Simulation summary

Compound; Space group; System; lab value; Method; Remark; Result
CdLaAu2Zn2; P-3m1, #164; uniaxial strain ∥ [11-20]: +2.25%; -; HSE06; -; mean atomic volume 21 A^3/atom
BaVBr6; R-3; -; -; PBEsol; -; magnetic moment 0.1 Bohr magnetons per atom
Sr2Bi2O2Se3; C2/m; +1.5% biaxial strain in the (001) plane; -; PBEsol; doubtful; me* 0.31 m0
Zn3N2; C2/m, #12; -; -; r2SCAN; -; mean atomic volume 11 A^3/atom
Ti4CrAlN2; P-6m2; -; -; AM05; -; magnetic moment 0.3 Bohr magnetons per atom
Au2HgGeS4; Pmn2_1, #31; -; -; CAM-B3LYP; -; calculated bandgap energy 4.4 eV
CTe2; Ibam, #72; -; -; PET-OMAD-S+D3(BJ) (machine-learned potential); doubtful: it relaxed to a cell whose proportions differ from the given one's by over 8%; bulk modulus B0 15 GPa
Li2O; Fm-3m; -; optical gap = 6.6 eV (optical absorption); GW (G₀W₀@PBE); -; calculated bandgap energy 7.4 eV
W2TaSe6; Cm, #8; same cell size and shape as W2VSe6; -; optB88-vdW; -; calculated bandgap energy 0.0 eV
TaMo15; Pm-3m, #221; under biaxial strain of +1% in the (001) plane; -; HSE12; -; "density of states within about 0.4 eV of the Fermi energy 0.400 states/eV per atom; mean in-plane stress σ∥ (positive = tensile) 5.734 GPa"
LiLuPdGe; F-43m, #216; -; -; PBEsol; without LO-TO splitting; highest-frequency Γ mode without LO–TO splitting 360 cm^-1
Nb5Mo3; P4/mmm; at 20 GPa; -; PBEsol; -; mean atomic volume 15 A^3/atom